C8H10O3 (P-1): calculated and measured properties

Volume: calculated: r2SCAN+rVV10 8.64 Å³/atom | lab: 9.62 Å³/atom (293 K, diffraction)